DFT results

| Formula | Space group | Case | Functional | Theoretical band gap Eg [eV] | observed |
|---|---|---|---|---|---|
| Sc6RuCo | I4/mmm | - | DFT (PBEsol) | 0.0 | - |
| SrCoSi | P4/nmm | - | r²SCAN+rVV10 | 0.0 | - |
| NiAl5(10-10) surface | P-3m1 | 9.8 Å thick | HSE06 hybrid DFT | 0.0 | - |
| In2Te | - | (100) slab, around 9 angstroms thick, outermost indium swapped out for thallium | DFT-LDA | 0.0 | - |
| Ni12AlAgCu2 | P-1 | - | HISS | 0.0 | - |
| Nb5Se4(110) surface | I4/m | 13.9 Å thick | HSE06 hybrid DFT | 0.0 | bulk Nb5Se4 (I4/m): band gap = 0 eV (a metal, no gap) |
| Ba3Pd7In2 | - | (100) film, about 14 Å thick (on the ordered crystal's own axes), with Al for the outermost In | HSE06 hybrid DFT | 0.0 | - |
| BaCaNi4Ge2 | P-6m2 | (11-20) surface, 6.1 Å film | HSE12s | 0.0 | - |
| YSc2InN4 | C2/m | - | SCAN | 1.3 | - |
| Ta3Au2 | I4/mmm | - | r²SCAN+SOC | 0.0 | - |
| Ca3Cu4Si2(010) surface | C2/m | 6.0 Å thick | r2SCAN meta-GGA | 0.0 | - |
| Ga4Se3Te3(010) surface | Cm | 4.0 Å thick | r²SCAN+rVV10 | 1.8 | - |
| Zr4NiBi2(101) surface | I4/mcm | 9.2 Å thick | HSE06 hybrid DFT | 0.0 | - |
| Na2Cu2ZrS4(001) surface | C2/m | 13.0 Å thick | HSE06 hybrid DFT | 1.0 | - |
| V5Mo7(100) surface | C2/m | 6.5 Å thick | HSE06 hybrid DFT | 0.0 | - |
| RuIr8 | - | (110) film, about 12 Å thick ({100} on the underlying cubic axes), with Au for the outermost Ir | optB88-vdW | 0.0 | - |